Calculated properties

Measurements on MgO (rocksalt, Fm-3m) find an electron affinity of 0.85 eV (300 K). Calculations on a MgO(001) slab (d<sub>slab</sub> = 12.5 Å) with r²SCAN yield an electron affinity of 1.1 eV.
With r²SCAN, we obtain for an orthorhombic FeCoNi<sub>2</sub>(110) slab (space group #47) (d<sub>slab</sub> = 6.0 Å) (remark: doubtful: it includes the strain energy of another functional's geometry) a surface energy of 2.3 J/m2.
With RPBE, we obtain for the (100) surface of YSc2InN4 (space group I4/mmm) (11.6 Å film) an electron affinity of 2.4 eV.
Calculations on a monoclinic Ta<sub>4</sub>NbC<sub>5</sub>(100) slab (space group #12) (d<sub>slab</sub> = 13.7 Å) with GGA-PBE yield a surface energy of 3.3 J/m2.
Calculations on monoclinic Si<sub>6</sub>C<sub>5</sub>Ge (space group #8) with GGA-PBEsol yield a density of states within about 0.4 eV of the Fermi level of 0.104 states/eV per atom.
As measured, InN (P63mc) has an electron affinity of 5.8 eV (approximate). With GGA-PBE, we obtain for an InN(10-10) slab (d<sub>slab</sub> = 12.3 Å) an electron affinity of 4.7 eV.
Calculations on a 2D form of V<sub>3</sub>CrO<sub>4</sub>Br<sub>4</sub> with PBE+rVV10L+U (remark: doubtful) yield a net magnetic moment of 0.8 μB/atom.
Calculations on the (100) surface of Ga2AlAsSb2 (space group I-4m2) (8.0 Å film) with PBE+D3(BJ) yield a density of states within about 0.2 eV of the Fermi level of 0.495 states/eV per atom.
With r²SCAN, we obtain for the (010) surface of Pd7Ga3 (space group C2/m) (6.2 Å film) a work function of 4.6 eV.
As measured, TiO2 (rutile, P42/mnm) has an electron affinity of 3.9 eV (approximate). Calculations on a baddeleyite-type TiO<sub>2</sub>(010) slab (space group #14) (d<sub>slab</sub> = 9.7 Å) with GGA-PBE yield an electron affinity of 2.2 eV.
Calculations on the point defect V<sub>Se</sub><sup>0</sup> (site 1 of 5) in trigonal W<sub>2</sub>Mo<sub>2</sub>S<sub>3</sub>Se<sub>5</sub> (space group #156) (36-atom supercell) with HSE03 yield a calculated widest gap near the Fermi level of 0.394 eV and a calculated gap between filled and empty levels of 0.294 eV.
With GGA-PBE, we obtain for the (11-20) surface of Ga2Al2C3 (space group R-3m) (6.7 Å film) an ionization energy of 4.8 eV.
With GGA-PBE, we obtain for the (11-20) surface of SrCaSTe (space group R3m) (4.4 Å film) an electron affinity of 2.3 eV.
Calculations on an orthorhombic In<sub>2</sub>AlNAs<sub>2</sub>(100) slab (space group #44) (d<sub>slab</sub> = 5.8 Å) with GGA-PBE yield a mean distance to the nearest neighbour of 2.293 Å, a distance between the film's outermost nuclei of 4.898 Å and a shortest distance between two atoms of 1.868 Å.
With MACE-MPA-0+D3(BJ) (machine-learned potential), we obtain for orthorhombic ScNbN<sub>2</sub>Br<sub>2</sub> (space group #25) (remark: without LO-TO splitting) a highest zone-center phonon frequency of 540 cm-1.
With r²SCAN+D3(BJ), we obtain for a B1 GeC(001) slab (d<sub>slab</sub> = 6.5 Å) a density of states within about 0.2 eV of the Fermi level of 0.422 states/eV per atom.
With MACE-MPA-0 (machine-learned potential), we obtain for rhombohedral Li<sub>5</sub>NCl<sub>2</sub> (space group #166) a volume of 14 Å³/atom.
Calculations on WMo3N4 (space group P-6m2) with PET-OMat-S (machine-learned potential) yield a formation energy of -0.5 eV/atom.
With PBE+D4, we obtain for the (110) surface of CuPN2 (space group I-42d) (9.3 Å film) (remark: doubtful: it includes the strain energy of another functional's geometry) a surface energy of 1.9 J/m2.
With PET-OMat-S (machine-learned potential), we obtain for tetragonal WCu (space group #129) a formation energy of 0.3 eV/atom.
Calculations on monoclinic As<sub>4</sub>P<sub>3</sub>Br<sub>3</sub> (space group #8) with HSE06@PBE yield a calculated band gap of 0.9 eV.
With EAM (force field), we obtain for monoclinic Fe<sub>3</sub>Ni<sub>2</sub> (space group #12) a lowest optical phonon at the zone centre (negative if imaginary) of 149.0 cm⁻¹.
Calculations on orthorhombic CoAuInBi (space group #31) with PET-OMat-S (machine-learned potential) (remark: doubtful: it relaxed to a cell whose proportions differ from the given one's by over 8%) yield a bulk modulus of 74 GPa.
Calculations on tetragonal Cr<sub>3</sub>MnGaAl (space group #99) with PET-OMat-S (machine-learned potential) yield a lowest optical phonon at the zone centre (negative if imaginary) of 136.2 cm⁻¹.
With GGA-PBEsol, we obtain for the point defect Cd<sub>Bi</sub> (site 1 of 2) in rhombohedral ScBi<sub>2</sub>GaO<sub>6</sub> (space group #146) (on 1 of 8 sublattice sites) a lattice constant a of 5.579 Å, a lattice constant c of 14.01 Å, a mean distance from the doped site to its 6 nearest neighbours of 2.407 Å and a change in volume per atom of -1.359 %.
Calculations on a cubic Na<sub>2</sub>PtH<sub>6</sub>(110) slab (space group #225) (d<sub>slab</sub> = 7.7 Å) with LDA (remark: doubtful: it includes the strain energy of another functional's geometry) yield a surface energy of 0.3 J/m2.
With LDA, we obtain for cubic YBi<sub>3</sub>Cl<sub>12</sub> (space group #229) a mean electron effective mass of 0.24 m_e.
Calculations on a neutral N vacancy in TaNbN (space group P3m1) (27-atom cell, from the pure elements) with PET-OMat-S (machine-learned potential) yield a formation energy of 2.5 eV.
With GGA-PBEsol, we obtain for In2Al3As5 (space group R3m) (remark: doubtful: it includes the strain energy of another functional's geometry) a formation energy of -0.3 eV/atom.
In experiments on RuGe (P213), the band gap is 0.15 eV (B20 cubic, ceramic, electrical resistivity). With HSE03, we obtain for FeSi-type RuGe (remark: doubtful: the step to a band edge, which was taken from another method's bands, may not hold here) a calculated band gap of 0.4 eV.
Calculations on the point defect Se<sub>S</sub><sup>0</sup> (site 3 of 5) in trigonal W<sub>2</sub>Mo<sub>2</sub>S<sub>5</sub>Se<sub>3</sub> (space group #156) (36-site supercell, all Δμ = 0 relative to the elemental phases) with r²SCAN+D3(BJ) yield a formation energy of 0.5 eV.
With r²SCAN, we obtain for a monoclinic AgCu<sub>2</sub>Sn(010) slab (space group #11) (d<sub>slab</sub> = 6.5 Å) a work function of 4.6 eV.